With PBE, we obtain for Ni4Pt (R-3m) (-2% biaxial strain in the (0001) plane) a magnetic moment per atom of 0.58 Bohr magnetons per atom.

With PBE+U, we obtain for Ag6MnNi6O14 (R-3) a magnetic moment per atom of 0.33 Bohr magnetons per atom.

With PBE, we obtain for GdZnPO (R-3m) (+1% uniaxial strain along [1-100]) a magnetic moment per atom of 1.75 Bohr magnetons per atom.

Calculations on Cr3Fe3Sn2 (Amm2) with PBEsol yield a magnetic moment per atom of 0.87 Bohr magnetons per atom.

Calculations on Ca2CrO6Ti (P4/mmm) with PBEsol yield a magnetic moment per atom of 0.20 Bohr magnetons per atom.

With PBE, we obtain for MnCoNiGe (F-43m) a magnetic moment per atom of 1.21 Bohr magnetons per atom. In experiments on MnCoNiGe (alloy, Fm-3m), the saturation moment per atom is 1.025 μB (5 K, magnetisation isotherm to 50 kOe).

Calculations on FeNi (I41/amd) with PBE yield a magnetic moment per atom of 1.66 Bohr magnetons per atom. When Fe0.5Ni0.5 (alloy, Fm-3m) is measured, the saturation moment per atom is 1.65 μB (magnetisation).

With PBEsol, we obtain for a free-standing 2D crystal of Br3Cr (+0.5% biaxial strain in its plane) a magnetic moment per atom of 0.75 Bohr magnetons per atom.

With PBEsol, we obtain for CoFe4Ni3 (P4mm) (-1.2% biaxial strain in the (100) plane) a magnetic moment per atom of 1.61 Bohr magnetons per atom.

With PBEsol, we obtain for Ni3Pd (Fm-3m) (at 4 GPa) a magnetic moment per atom of 0.54 Bohr magnetons per atom. Experimentally, Ni0.75Pd0.25 (alloy, Fm-3m) at ambient pressure has a saturation moment per atom of 0.59 μB.

With r2SCAN, we obtain for F6LiMoRb2 (Fm-3m) a magnetic moment per atom of 0.30 Bohr magnetons per atom.

With vdW-DF-C09, we obtain for CoNiI4 (C2/m) (+3% biaxial strain in the (100) plane, other dimensions held) a magnetic moment per atom of 0.51 Bohr magnetons per atom.

Calculations on Co2CuRu (C2/m) (+3.6% uniaxial strain along [010]) with PBEsol (remark: not the ground state) yield a magnetic moment per atom of 0.63 Bohr magnetons per atom.

Calculations on CrN5Ti3Zr (I4mm) (-2.4% biaxial strain in the (001) plane) with HSE06 yield a magnetic moment per atom of 0.17 Bohr magnetons per atom.

With PBE, we obtain for a sheet of ZrVS4 a magnetic moment per atom of 0.16 Bohr magnetons per atom.

Calculations on HfN2V (P4/mmm) (-3.6% uniaxial strain along [100], other dimensions held) with r2SCAN (remark: not the ground state) yield a magnetic moment per atom of 0.49 Bohr magnetons per atom.